Calculated properties

Compound & Space group & Case & Theory & Remark & Result & experimental value \\
\hline
1T-tantalum diselenide & - & - & rev-vdW-DF2 & - & atomic volume 21.8 Å3/atom & TaSe2 (P63/mmc): volume = 21.67 Å³/atom (diffraction) \\
Sn2SrPbO6 & P4/mmm & - & MACE-MPA-0 (machine-learned potential) & - & softest optical mode frequency at q = 0 (negative if unstable) -95.82 1/cm & - \\
Si4Sn3Ge & P-43m & - & r2SCAN meta-GGA & - & E_f 0.14 eV/atom & - \\
Al2Co3Ir3 & P-6m2 & - & DFT-LDA & doubtful & atomic volume 12.3 Å3/atom & - \\
In5As2Sb3 & R3m & - & PET-OMAD-S (machine-learned potential) & without LO-TO splitting & maximum zone-center phonon frequency (no LO-TO splitting) 207 1/cm & - \\
Pt6Mo2W & C2/m & - & DFT (PBEsol) & - & density of states within about 0.2 eV of the Fermi energy 0.548 states/eV per atom & - \\
YSc2N3 & I4/mmm & - & DFT (PBE) & doubtful: it includes the strain energy of another functional's geometry & E_f -1.77 eV/atom & - \\
Fe6CoMn & R-3m & - & MACE-MPA-0 (machine-learned potential) & - & G_Hill 93.01 GPa; Young's modulus (Voigt–Reuss–Hill average) 236.7 GPa; second-order elastic constant C11 323.3 GPa; second-order elastic constant C12 108.3 GPa; second-order elastic constant C13 84.61 GPa; second-order elastic constant C33 359.9 GPa & - \\
Ni2SSe & P-6m2 & at 1.5 GPa & PBE+SOC & - & density of states within about 0.2 eV of the Fermi energy 0.616 states/eV per atom; average Fermi velocity 3.782 10⁵ m/s & - \\
chalcopyrite CuBS2 & - & +0.5% (001) biaxial strain & DFT-LDA & - & atomic volume 13.6 Å3/atom & - \\
Zr2HF & P-4m2 & - & MACE-MPA-0 (machine-learned potential) & doubtful: it relaxed to a cell whose proportions differ from the given one's by over 8% & second-order elastic constant C44 38.62 GPa; ν_H 0.400; isotropic aggregate V_P 5.287 km s⁻¹; polycrystalline transverse sound velocity 2.158 km s⁻¹; elastic-constant Debye temperature T_D 295.4 K & - \\
Ga3Sc2Y3N8 & Cm & - & DFT-LDA & doubtful & hole effective mass m_h* harmonically averaged over directions 1.683 m_e & - \\
ZnHgSeTe & R3m & -3% (10-10) biaxial strain & Stillinger-Weber (force field) & - & softest optical mode frequency at q = 0 (negative if unstable) 56.18 1/cm & - \\
TaTiC2 & Pmmn & +2.4% axial strain in the [100] direction & DFT (PBEsol) & - & atomic volume 10.6 Å3/atom & - \\
Al5AgS8 & F-43m & at a pressure of 3 GPa & HSE06 hybrid DFT & - & computed E_g^dir 2.434 eV & - \\
Ba3ZrTi2O9 & P4mm & at 20 GPa & DFT (PBEsol) & doubtful & hole effective mass m_h* harmonically averaged over directions 0.577 m_e & - \\
w-aluminum nitride & - & - & HSE06 hybrid DFT & - & computed band gap E_g 5.70 eV & band gap = 6.2 eV (wurtzite, 298 K) \\
TiSnPb2O6 & R3m & - & HSE06 hybrid DFT & - & computed band gap E_g 4.08 eV & - \\
NaLiSiH6 & F-43m & - & DFT (PBE) & doubtful & softest optical mode frequency at q = 0 (negative if unstable) -67.07 1/cm & - \\
ZnO (zinc(II) oxide) & P4/mmm & -3% equibiaxial strain in (001), other strain components zero & rev-vdW-DF2 & - & ⟨d_NN⟩ 1.948 Å; shortest O nearest-neighbour distance 1.948 Å; distance from O to its farthest first-shell neighbor 1.948 Å & - \\
delafossite copper tantalum nitride & - & -1.6% (10-10) biaxial strain & r2SCAN meta-GGA & - & out-of-plane strain ε_⊥ for the (10-10) orientation 0.976 % & - \\
Ga4Na & I4/mmm & -3.6% equibiaxial strain in (001), other strain components zero & DFT (PBE) & - & softest optical mode frequency at q = 0 (negative if unstable) 71.82 1/cm & - \\
HfSiO4 (hafnium orthosilicate) & R-3m & +1.5% (0001) biaxial strain & DFT-LDA & - & ΔE vs. the undeformed cell 4.555 meV atom⁻¹; mean biaxial stress (tension positive) 2.192 GPa & - \\
Ti2CaPbO6 & Pmm2 & keeping the BaCaTi2O6 lattice & DFT (PBE) & - & computed band gap E_g 2.09 eV & - \\
InAgCl2 & R-3m & - & DFT (PBEsol) & - & hole effective mass m_h* harmonically averaged over directions 0.531 m_e & - \\
Ga5P3As2 & R3m & -1.5% biaxial strain in the (0001) plane & vdW-DF2 & - & computed band gap E_g 0.00 eV & unstrained GaAs0.4P0.6 (alloy, F-43m): band gap = 2.1 eV (300 K) \\
Ti3HfO8 & P-4m2 & - & DFT-LDA & doubtful: it includes the strain energy of another functional's geometry & E_f -3.51 eV/atom & - \\
Mn3Eu2O5 & Immm & - & PBE+U & - & net spin moment 0.00 μB/atom & - \\
Zr2MgN3I & P4/mmm & - & PET-OMAD-S (machine-learned potential) & - & softest optical mode frequency at q = 0 (negative if unstable) 39.37 1/cm & - \\
BiScO2Te & I4mm & -3% (110) biaxial strain & r2SCAN0 & - & computed E_g^dir 3.340 eV & - \\
ZnS (zinc(II) sulfide) & P3m1 & - & revPBE & - & computed E_g^dir 2.247 eV & ZnS (sphalerite, F-43m): band gap = 3.7 eV (0 K) \\
CsRbF2 & P4/mmm & - & SevenNet-l3i5+D3(BJ) (machine-learned potential) & - & bulk modulus 29 GPa & - \\